DFT results

Compound  Space group  System  Method  Remark  Result  measured
GaBSb2  R3m  (11-20) surface, 6.0 Å film  DFT (LDA)  doubtful  electronic DOS in a window of about ±0.2 eV centered on the Fermi energy 0.107 states/eV per atom  -
Nb₂WCrN₂  P4mm  (110) surface plane, film thickness 4.3 Å  optB88-vdW  doubtful  electronic DOS in a window of about ±0.2 eV centered on the Fermi energy 0.695 states/eV per atom  -
fully lithiated graphite (LiC₆)  -  -  DFT-PBEsol  -  electronic DOS in a window of about ±0.2 eV centered on the Fermi energy 0.167 states/eV per atom  -
BaNa₉  P-6m2  (11-20) surface plane, film thickness 5.8 Å  WC  -  electronic DOS in a window of about ±0.2 eV centered on the Fermi energy 0.554 states/eV per atom  -
TaHfSe₄  P2/m  two-dimensional crystal, 2-layer-thick film  PBE+D3(BJ)  -  electronic DOS in a window of about ±0.2 eV centered on the Fermi energy 0.359 states/eV per atom  -
B2 TiRu  Pm-3m  (110) surface plane, film thickness 6.5 Å  DFT-r2SCAN  -  electronic DOS in a window of about ±0.2 eV centered on the Fermi energy 0.658 states/eV per atom  -
copper dialuminide  Cmmm  -  DFT (LDA)  -  electronic DOS in a window of about ±0.2 eV centered on the Fermi energy 0.343 states/eV per atom  -
Pd2Ni3  C2/m  (100) surface, 3.7 Å film  DFT-PBE  doubtful  electronic DOS in a window of about ±0.2 eV centered on the Fermi energy 1.679 states/eV per atom  -
ordered W₀.₅Mo₀.₅  Cmmm  (010) surface plane, film thickness 9.0 Å  PW91  doubtful  electronic DOS in a window of about ±0.2 eV centered on the Fermi energy 0.914 states/eV per atom  -
Mg₂Zn  P-62m  (10-10) surface plane, film thickness 4.6 Å  DFT-PBE  -  electronic DOS in a window of about ±0.2 eV centered on the Fermi energy 0.561 states/eV per atom  -
RuCoAl4  R-3m  (11-20) surface, 6.1 Å film  DFT-PBE  -  electronic DOS in a window of about ±0.2 eV centered on the Fermi energy 0.527 states/eV per atom  -
CoCu2  I4/mmm  (001) surface, 22.5 Å film  RPBE  -  electronic DOS in a window of about ±0.2 eV centered on the Fermi energy 0.847 states/eV per atom; spin polarization around the Fermi energy -61.84 %; largest single-site spin moment (m_max) 1.684 μ_B  -
TiMoN₂  P-3m1  (10-10) surface plane, film thickness 7.4 Å  DFT-PBE  -  electronic DOS in a window of about ±0.2 eV centered on the Fermi energy 0.582 states/eV per atom  -
B20 nickel monosilicide  -  (001) surface plane, film thickness 8.9 Å  DFT-PBE  doubtful: the average over energy may be far from the value at the Fermi level itself, and can even change the other way  electronic DOS in a window of about ±0.2 eV centered on the Fermi energy 0.329 states/eV per atom  -
TiCoNi₂Al₂  Amm2  (010) surface plane, film thickness 6.2 Å  DFT-PBEsol  -  electronic DOS in a window of about ±0.2 eV centered on the Fermi energy 0.676 states/eV per atom  -
NbW₃  Cmmm  -  DFT-PBE  -  electronic DOS in a window of about ±0.2 eV centered on the Fermi energy 0.401 states/eV per atom; avg. Fermi velocity vF 7.535 10⁵ m/s  -
tetragonal strontium disilicide  -  (110) surface plane, film thickness 4.7 Å  PBE+D3  -  electronic DOS in a window of about ±0.2 eV centered on the Fermi energy 0.341 states/eV per atom  -
hcp Co  P63/mmc  -  DFT-PBEsol  -  electronic DOS in a window of about ±0.2 eV centered on the Fermi energy 0.855 states/eV per atom; spin polarization around the Fermi energy -62.26 %; largest single-site spin moment (m_max) 1.580 μ_B  ordered moment 1.71 μB (powder, for Co)
HfTaC₂  R-3m  (10-10) surface plane, film thickness 4.6 Å  DFT-PBEsol  -  electronic DOS in a window of about ±0.2 eV centered on the Fermi energy 0.566 states/eV per atom  -
cobalt monoaluminide  R-3m  (11-20) surface plane, film thickness 5.4 Å  DFT-PBEsol  -  electronic DOS in a window of about ±0.2 eV centered on the Fermi energy 0.996 states/eV per atom; spin polarization around the Fermi energy -48.69 %; largest single-site spin moment (m_max) 1.028 μ_B  -
hcp elemental silver  -  -  BLYP  -  electronic DOS in a window of about ±0.2 eV centered on the Fermi energy 0.270 states/eV per atom; avg. Fermi velocity vF 13.86 10⁵ m/s  -
CrFeCoSi  F-43m  (110) surface, 8.0 Å film  DFT-PBE  doubtful  electronic DOS in a window of about ±0.2 eV centered on the Fermi energy 0.984 states/eV per atom; spin polarization around the Fermi energy 1.86 %; largest single-site spin moment (m_max) 2.432 μ_B  -
ordered PtGe₀.₅Si₀.₅  -  (001) slab, ~11 Å thick, indexed on the ordered crystal's axes, outermost Si replaced by Sn  DFT-PBEsol  -  electronic DOS in a window of about ±0.2 eV centered on the Fermi energy 0.262 states/eV per atom  -
PbSnTe3  R3m  -  optB88-vdW  -  electronic DOS in a window of about ±0.2 eV centered on the Fermi energy 0.513 states/eV per atom  -
PdPt  P4/nmm  (100) surface plane, film thickness 8.2 Å  DFT (LDA)  -  electronic DOS in a window of about ±0.2 eV centered on the Fermi energy 2.049 states/eV per atom  -
cobalt monotelluride  P6₃/mmc  (10-10) surface plane, film thickness 13.3 Å  DFT-PBEsol  -  electronic DOS in a window of about ±0.2 eV centered on the Fermi energy 0.776 states/eV per atom  -
hcp metallic rhodium  P6₃/mmc  (0001) surface plane, film thickness 8.8 Å  DFT-PBE  -  electronic DOS in a window of about ±0.2 eV centered on the Fermi energy 2.109 states/eV per atom  -
NbWTe₄  Cm  two-dimensional crystal, 2-layer-thick film  DFT (LDA)  -  electronic DOS in a window of about ±0.2 eV centered on the Fermi energy 0.567 states/eV per atom  -
fcc palladium  -  (001) surface plane, film thickness 9.7 Å  PW91  -  electronic DOS in a window of about ±0.2 eV centered on the Fermi energy 2.051 states/eV per atom  -
Fe₂Co  Fmmm  (010) surface plane, film thickness 4.0 Å  DFT-PBEsol  -  electronic DOS in a window of about ±0.2 eV centered on the Fermi energy 0.874 states/eV per atom; spin polarization around the Fermi energy -52.06 %; largest single-site spin moment (m_max) 2.649 μ_B  -
GaAl  R-3m  (10-10) surface, 8.3 Å film  DFT-PBEsol  doubtful  electronic DOS in a window of about ±0.2 eV centered on the Fermi energy 0.416 states/eV per atom  -
costibite cobalt sulfoantimonide  -  -  DFT-PBEsol  -  electronic DOS in a window of about ±0.2 eV centered on the Fermi energy 0.189 states/eV per atom  -